DFT results

Measurements on unstrained W (Pm-3n) find a volume of 16.42 Å³/atom (diffraction).
Task: estimate the r²SCAN result for A15 W (+1.2% biaxial strain parallel to (110)).
Answer: volume 16.3 Å³/atom

Task: estimate the HSEsol result for ordered GeAs0.25P0.75 (I4mm, No. 107) (3 GPa).
Answer: volume 17.3 Å³/atom